Computed values

crystal  symmetry  case  functional  calculated largest energy gap near the Fermi level [eV]  calculated occupied-unoccupied gap [eV]  lab value
rhombohedral LiPF<sub>6</sub>  R-3, #148  substitutional As on the P site, sublattice concentration 1/4  mBJ  8.667  8.667  -
K3Na3B2S6  P-1  neutral B-on-S antisite (site 1 of 3), 28-atom cell  GGA-PBEsol  0.657  0.567  -
hexagonal WMoS<sub>2</sub>Se<sub>2</sub>  P-6m2, #187  -1.5% biaxial strain in the (0001) plane, indexed on the ordered cell  optB88-vdW  0.882  0.882  WMoS2Se2 (alloy, P63/mmc): optical gap 1.74 eV (nanostructure, UV-Vis absorbance)
β-Si3N4  P63/m  O substituting for N (site 1 of 2), 1 in 16  WC  3.747  0.000  undoped Si3N4 (amorphous): band gap 5.0 eV (stoichiometric)
orthorhombic ordered Sn<sub>0.125</sub>Si<sub>0.375</sub>Ge<sub>0.5</sub>  Pmm2, #25  -  PBE0@PBE  1.400  1.400  -
rhombohedral RbBe<sub>2</sub>BO<sub>3</sub>F<sub>2</sub>  R32, #155  neutral Be vacancy, 36-atom simulation cell  r²SCAN  5.899  0.073  undoped RbBe2BO3F2 (R32): optical gap 7.75 eV (UV absorption edge)
cubic Li<sub>4</sub>Zn<sub>4</sub>AsP<sub>3</sub>  P-43m, #215  -  DFT-LDA  0.829  0.829  -
trigonal Ge<sub>3</sub>Br<sub>2</sub>I<sub>4</sub>  P-3m1, #164  -  HSE06@PBE  1.822  1.822  -